DFT results

* Mn3P (I-4): DFT (r2SCAN) maximum local moment m_max 3.41 Bohr magnetons, volume magnetization μ0M 0.00 T, modulus of the electron spin polarization P(EF) 0.00 %, min(E_non-FM) − EFM -56 meV per magnetic atom
* HfZrC (Imma): DFT (r2SCAN) elastic shear modulus 77 GPa, E 196 GPa
* Cd4ZnS5 (R3m): Boltzmann transport at a constant relaxation time (r2SCAN's bands fitted to HSE06's, with spin-orbit coupling) peak σS² along the most favorable axis relative to σS² along the least favorable axis at equal n-type doping (600 K) 1.1, thermoelectric power factor (PF) anisotropy ratio, best/worst axis, with hole doping optimised for the best axis (T = 600 K) 1.8, Nv*K* at 600 K for a hole density of 10²¹ cm⁻³ 1.9
* InTaO3 (C2/m), (001)-oriented surface: DFT (r2SCAN) surface energy σ 0.18 J m⁻²
* Ca3UN4 (I4/mmm): r2SCAN with the gap of HSE06, with independent particles k (film, λ = 193 nm) 1.29, film refractive index at 193 nm 2.03
* Th3OsTe2 (C2/m): hybrid DFT (HSE06) ΔHf -1.12 eV/atom
* Rb2HgSnTe4 (I-42m): r2SCAN's bands fitted to HSE06's (with spin-orbit coupling) energy gap Eg of the band structure used, at the HSE06+SOC level 1.08 eV
* MgHg12 (Im-3), gap: HSE06, wavelength: 248, period: 100, width: 30, height: 150: Meep, on PBEsol WGP ER (λ = 248 nm) 6.6 dB, WGP transmittance at 248 nm 37 %
* La6MnSn2S14 (P3): DFT (r2SCAN) (remark: the magnetic order is undecided) magnetic moment per atom 0.22 μB/atom
* CsSnS3 (P-1): r2SCAN+rVV10 elastic shear modulus 9 GPa, E 23 GPa
* Suzuki-type Na6CdCl8, (311)-oriented surface: DFT (r2SCAN) surface energy σ 0.36 J m⁻²
* SrSnO3 (R-3), temperature: 300: Boltzmann equation in PET-MAD, on a structure that the potential relaxed and DFT didn't relative coherence contribution to the lattice thermal conductivity at room temperature (BTE, machine-learned potential) 4.38 %, relative contribution of four-phonon processes to the scattering of heat-carrying modes at room temperature, from the Boltzmann transport equation with a machine-learned potential 6.0 %, Λ at κ_cum/κL = 0.5 (MLP-based phonon BTE, 300 K) 48.7 nm, lattice contribution to the a-axis thermal conductivity at room temperature (MLFF + BTE) 6.95 W/(m K), bb component of the lattice thermal conductivity tensor at room temperature (BTE with MLIP force constants) 6.95 W/(m K), lattice thermal conductivity along [001] at room temperature obtained by solving the BTE with MLIP force constants 5.91 W/(m K) [measured: SrSnO3 (Pnma): thermal conductivity = 4.5 W/(m K) (polycrystal, 295 K)]